Relaxed structures from a DFT study of P on Pb's site in PbS (Fm-3m)

They can include metastable forms and reference structures, such as a clean host or a free molecule. Learned potentials proposed many of the starting structures, and made any amorphous part.

A periodic cell (PPb26S27, net moment 1 μB), relaxed in HSE06 with forces of up to 0.24 eV/Å left:
54
Lattice="8.9129 0 -8.9129 0 8.9129 -8.9129 8.9129 8.9129 0" pbc="T T T"
Pb 11.999 11.997 -17.762
P 9.249 9.23 -17.477
S 8.97 9.031 -15.343
S 11.882 11.92 -14.852
S 14.835 14.853 -14.909
Pb 5.992 8.927 -14.826
Pb 14.902 11.912 -14.79
Pb 11.956 14.892 -14.774
Pb 12.042 8.939 -14.693
Pb 8.976 11.999 -14.735
S 8.87 5.908 -11.965
S 5.859 8.902 -11.963
Pb 8.941 8.867 -11.873
S 11.823 8.919 -11.886
S 8.878 11.874 -11.912
S 14.823 11.865 -11.912
S 11.821 14.854 -11.895
Pb 11.934 5.948 -11.826
Pb 6.002 5.957 -11.818
Pb 2.996 8.925 -11.828
Pb 5.971 11.87 -11.85
Pb 11.946 11.915 -11.833
Pb 8.958 14.901 -11.781
S 8.674 8.659 -9.143
S 8.938 2.401 -8.878
S 5.851 5.907 -8.946
Pb 8.927 5.951 -8.893
S 11.802 5.975 -8.926
Pb 5.941 8.868 -8.883
S 14.649 8.924 -8.936
Pb 14.837 11.838 -8.869
S 5.906 11.875 -8.937
Pb 8.947 11.899 -8.878
S 11.88 11.953 -8.91
S 8.876 14.614 -8.944
Pb 6.043 14.902 -8.869
Pb 2.985 5.935 -8.845
Pb 11.93 8.927 -8.837
S 2.467 9.027 -8.848
S 5.933 2.978 -5.979
S 2.952 5.946 -5.957
S 8.891 5.975 -6.015
S 5.932 8.92 -5.996
Pb 3.05 3.002 -5.86
Pb 0.067 5.932 -5.927
Pb 5.999 5.949 -5.892
Pb 8.985 8.922 -5.891
S 11.901 8.939 -5.918
S 8.906 11.955 -5.936
S 8.883 8.923 -3.168
S 2.927 2.975 -2.974
S 5.899 5.915 -3.011
Pb 8.956 11.834 -2.988
Pb 6.042 8.907 -2.865

A periodic cell (PPb26S27, charge +1), relaxed in DD-RSH-CAM:
54
Lattice="8.9129 0 -8.9129 0 8.9129 -8.9129 8.9129 8.9129 0" pbc="T T T"
Pb 11.996 11.996 -17.764
P 9.274 9.212 -17.468
S 8.992 9.031 -15.332
Pb 5.964 8.936 -14.852
S 11.869 11.911 -14.875
S 14.822 14.846 -14.934
Pb 14.904 11.918 -14.807
Pb 8.984 11.996 -14.75
Pb 11.957 14.884 -14.792
Pb 12.022 8.951 -14.725
S 8.854 5.921 -11.986
S 5.848 8.903 -11.984
S 11.803 8.908 -11.899
S 14.806 11.846 -11.936
Pb 5.981 11.895 -11.856
S 8.862 11.855 -11.921
S 11.809 14.845 -11.921
Pb 5.993 5.951 -11.844
Pb 11.936 5.962 -11.833
Pb 8.945 8.886 -11.847
Pb 11.942 11.918 -11.842
Pb 8.967 14.899 -11.789
S 8.718 8.675 -9.112
S 5.843 5.916 -8.977
S 11.783 5.971 -8.95
S 5.91 11.855 -8.97
S 8.864 14.627 -8.967
S 8.945 2.386 -8.885
Pb 5.929 2.934 -8.863
Pb 2.974 5.93 -8.852
Pb 8.94 5.934 -8.897
Pb 5.986 8.888 -8.891
Pb 11.951 8.928 -8.874
S 14.662 8.92 -8.935
Pb 8.954 11.92 -8.883
S 11.881 11.938 -8.934
Pb 6.045 14.9 -8.868
S 2.495 9.029 -8.84
S 5.928 2.956 -6.003
S 2.937 5.944 -5.981
S 8.881 5.975 -6.048
S 5.934 8.908 -6.026
S 8.897 11.937 -5.951
Pb 3.054 3.015 -5.87
Pb 0.068 5.927 -5.95
Pb 6.002 5.961 -5.9
Pb 8.962 8.926 -5.883
S 11.892 8.932 -5.939
S 8.895 8.921 -3.17
Pb 2.984 0.024 -2.959
S 2.916 2.957 -2.991
S 5.889 5.938 -3.029
Pb 8.972 11.845 -2.996
Pb 6.071 8.926 -2.853

A periodic cell (PPb26S27, charge -1), relaxed in DD-RSH-CAM:
54
Lattice="8.9129 0 -8.9129 0 8.9129 -8.9129 8.9129 8.9129 0" pbc="T T T"
Pb 11.573 9.031 -15.016
S 11.83 11.949 -14.938
S 14.788 14.821 -14.896
Pb 8.886 5.974 -14.765
Pb 5.911 8.918 -14.817
Pb 8.879 11.859 -14.752
Pb 14.854 11.856 -14.811
S 8.74 8.912 -14.518
S 11.809 8.947 -12.007
S 11.818 14.853 -11.961
S 8.851 5.938 -11.864
Pb 11.87 6.024 -11.922
S 5.82 8.906 -11.92
Pb 5.942 11.858 -11.887
Pb 11.887 11.882 -11.931
S 14.798 11.888 -11.894
S 8.859 11.96 -11.864
Pb 5.958 5.976 -11.84
Pb 8.933 8.891 -11.791
Pb 14.864 8.906 -11.829
Pb 8.918 14.899 -11.77
S 3.035 9.123 -9.219
S 11.826 6.017 -8.992
Pb 11.931 8.938 -8.955
S 14.736 8.937 -8.956
S 12.033 12.004 -8.989
Pb 2.999 5.939 -8.92
S 5.875 5.93 -8.935
Pb 14.85 11.809 -8.898
S 6.052 11.895 -8.921
Pb 8.917 11.883 -8.857
S 8.902 14.574 -8.886
Pb 6.078 14.934 -8.868
S 9.262 2.296 -8.822
Pb 8.939 5.903 -8.815
S 8.806 8.583 -8.787
Pb 6.061 8.873 -8.827
P 0.998 9.193 -8.509
S 11.879 8.953 -6.096
S 5.896 2.991 -5.96
S 2.88 5.958 -6.043
S 5.943 8.908 -5.98
Pb 2.957 3.015 -5.933
S 8.841 5.893 -5.902
Pb 5.932 5.998 -5.886
Pb 11.875 5.998 -5.93
S 8.864 11.907 -5.88
Pb 8.862 8.887 -5.841
S 2.919 3.043 -3.059
Pb 11.823 8.928 -3.111
S 5.874 5.916 -2.983
S 8.821 8.933 -2.982
Pb 8.917 11.751 -2.915
Pb 3.146 3.156 -0.03

A periodic cell (PPb26S27, net moment 1 μB), relaxed in DD-RSH-CAM with forces of up to 0.19 eV/Å left:
54
Lattice="8.9129 0 -8.9129 0 8.9129 -8.9129 8.9129 8.9129 0" pbc="T T T"
Pb 11.997 11.997 -17.762
P 9.25 9.221 -17.476
S 8.972 9.031 -15.34
S 11.882 11.919 -14.852
S 14.838 14.853 -14.908
Pb 5.991 8.927 -14.83
Pb 14.904 11.912 -14.793
Pb 11.956 14.893 -14.774
Pb 12.041 8.938 -14.693
Pb 8.975 11.999 -14.737
S 8.87 5.91 -11.965
S 5.858 8.902 -11.965
Pb 8.939 8.87 -11.873
S 11.823 8.92 -11.883
Pb 5.97 11.87 -11.851
S 8.877 11.874 -11.912
S 14.822 11.863 -11.913
S 11.822 14.854 -11.892
Pb 11.933 5.948 -11.824
Pb 5.999 5.956 -11.819
Pb 2.993 8.925 -11.829
Pb 11.943 11.915 -11.83
Pb 8.957 14.901 -11.781
S 8.676 8.654 -9.14
S 8.936 2.391 -8.88
S 5.85 5.909 -8.946
Pb 8.926 5.937 -8.893
S 11.8 5.978 -8.923
Pb 5.941 8.871 -8.885
S 14.655 8.927 -8.932
Pb 14.841 11.842 -8.872
S 5.906 11.875 -8.938
Pb 8.948 11.891 -8.877
S 11.878 11.953 -8.908
S 8.877 14.618 -8.944
Pb 6.043 14.903 -8.87
Pb 2.981 5.939 -8.845
Pb 11.926 8.931 -8.838
S 2.47 9.027 -8.847
S 5.938 2.978 -5.981
S 2.955 5.948 -5.955
S 8.894 5.979 -6.017
S 5.935 8.92 -5.996
Pb 3.049 3.001 -5.861
Pb 0.067 5.936 -5.931
Pb 6.001 5.949 -5.893
Pb 8.983 8.926 -5.895
S 11.899 8.939 -5.921
S 8.909 11.956 -5.938
S 8.887 8.925 -3.163
S 2.924 2.975 -2.969
S 5.899 5.915 -3.012
Pb 8.953 11.838 -2.983
Pb 6.045 8.905 -2.862
